Simulation summary

[HSE06+D3] monoclinic double perovskite Sr2YbNbO6: volume = 13.4 Å³/atom [experiment: volume = 13.83 Å³/atom (295 K, diffraction)]
[rev-vdW-DF2] Heusler Ru2VSi: volume = 12.9 Å³/atom
[r2SCAN meta-GGA] orthorhombic BaBr2 in Pnma: volume = 34.9 Å³/atom [experiment: volume = 33.90 Å³/atom (diffraction)]
[LAK] Au2HfAl in Fm-3m: volume = 18.3 Å³/atom
[RPBE] α-GeTe in R3m: volume = 29.7 Å³/atom [experiment: GeTe (Fm-3m): volume = 27.16 Å³/atom (diffraction)]
[SCAN] B6O in R-3m: volume = 7.3 Å³/atom [experiment: volume = 7.34 Å³/atom (diffraction)]
[r2SCAN meta-GGA] double perovskite La2MgTiO6: volume = 12.2 Å³/atom [experiment: volume = 12.10 Å³/atom (diffraction)]
[BEEF-vdW] Sr2Bi2O5 in Pnma: volume = 20.1 Å³/atom
[optB88-vdW] bytízite (Cu3SbSe3): volume = 21.2 Å³/atom [experiment: volume = 20.70 Å³/atom (diffraction)]
[vdW-DF-cx] skutterudite CeOs4P12: volume = 15.5 Å³/atom
[AM05] C in Fd-3m: volume = 5.6 Å³/atom [experiment: volume = 5.67 Å³/atom (283 K, diffraction)]
[optB88-vdW] HoRh in Pm-3m: volume = 19.6 Å³/atom [experiment: volume = 19.26 Å³/atom (diffraction)]
[revPBE+D3] CdI2-type FeI2 (remark: D3 may have made this false): volume = 29.4 Å³/atom
[optB88-vdW] C15 ZrCr2: volume = 15.0 Å³/atom [experiment: volume = 15.65 Å³/atom (diffraction)]
[DFT (PBEsol)] Ba2V4Te3O18 in C2/c: volume = 14.9 Å³/atom [experiment: volume = 15.09 Å³/atom (293 K, diffraction)]
[HSE06 hybrid DFT] SeO2 in P42/mbc: volume = 15.6 Å³/atom [experiment: volume = 14.65 Å³/atom (173 K, diffraction)]